Computed values

Ag2BaSiTe4 (No. 23) by HSE06 => calculated band gap 0.2 eV
Cu16Cd8Sn7ReTe16S16 (Fmm2) by HSE06 => calculated band gap 0.5 eV
Ga7Cu8BO16 (No. 1) by DD-r2SCANH with spin-orbit coupling => calculated band gap 1.9 eV
Sc2Li4O5 (No. 160) by HSE06 => calculated band gap 4.5 eV
BeCN2 (No. 119) by r²SCAN => calculated band gap 4.1 eV
Sn2Zn2La3 (No. 71) by PBEsol => calculated band gap 0.0 eV
NbNaO2F2 (No. 14) by HSE06 => calculated band gap 5.0 eV
full-Heusler TiFe2Si by r2SCANh => calculated band gap 1.7 eV; vs experiment: TiFe2Si (full Heusler L2_1, Fm-3m): band gap = 0.4 eV (film, 300 K, optical absorption)
GaPd3Ca2 (No. 166) by r²SCAN => calculated band gap 0.0 eV
KTe2F9 (No. 2) by HSE06 => calculated band gap 6.1 eV
Pt3Fe13 (No. 38) by r²SCAN => calculated band gap 0.0 eV
Zn2Li3SbO6 (No. 12) by r2SCAN+rVV10 => calculated band gap 3.4 eV
Ca6HfS8 (Fm-3m) by HSE06 => calculated band gap 3.3 eV
Cu6Zn5Ge (P2/m) by r2SCAN+rVV10 => calculated band gap 0.0 eV
Rh2Ru (No. 38) by r²SCAN => calculated band gap 0.0 eV
V6ZrBiSr4O22 (No. 1) by HSE06 => calculated band gap 2.0 eV
BiZn16Mg7As16 (No. 12) by r2SCANh => calculated band gap 0.0 eV
SnZnCs2Te4 (No. 121) by QSGW => calculated band gap 2.5 eV
YAsO3 (Pnma) by HSE06 => calculated band gap 3.8 eV
Gd5Te7 (C2/m) by HSE06 => calculated band gap 0.0 eV
Ti7RuS24 (Cm) by HSE06 => calculated band gap 1.4 eV
CuPt6Mg (No. 225) by r²SCAN => calculated band gap 0.0 eV
ZnCa15Sr8Sb16 (No. 8), no spin by HSEsol => calculated band gap 1.6 eV
Sr2GaTaO6 (I4/m) by DD-r2SCANH with spin-orbit coupling => calculated band gap 6.6 eV
Sn2In2Sr (No. 164) by r²SCAN => calculated band gap 0.0 eV
Cs6SeI4 (R-3c) by HSE06 => calculated band gap 2.8 eV
monoclinic wolframite-type WCuO4 (No. 13) by r²SCAN => calculated band gap 1.0 eV; vs experiment: WCuO4 (triclinic, wolframite-related, P-1): band gap = 2.3 eV (300 K, optical absorption)
orthorhombic CsCaI3 (Pnma) by HSE06 => calculated band gap 4.6 eV
FeMn3S6 (No. 1) by HSE06 => calculated band gap 0.6 eV
Mn2As2O7 (No. 12) by r2SCAN+U => calculated band gap 2.4 eV
wurtzite BP (P63mc) by r²SCAN => calculated band gap 1.2 eV; vs experiment: BP (zinc blende, F-43m): band gap = 2.0 eV
Al(CH4ON2)(CH4PO3N2)(CH5PO3N2)2(OH)2 (P1) by HSE06+D3 => calculated band gap 5.4 eV